First-principles data

[HSE06+D3] Cr₅B₃ (chromium boride) (space group I4/mcm, no. 140): spin moment at the Cr site = 1.64 μ_B
[revPBE+D3] α-chromium sesquioxide: spin moment at the Cr site = 2.22 μ_B; vs expt.: ordered moment 2.76 μB (corundum, for Cr)
[PBE0] Cr3B4 (space group Immm): spin moment at the Cr site = 2.38 μ_B
[r²SCAN+U] NaCrSi2O6 (space group C2/c): spin moment at the Cr site = 2.42 μ_B; vs expt.: ordered moment 2.3 μB (for Cr)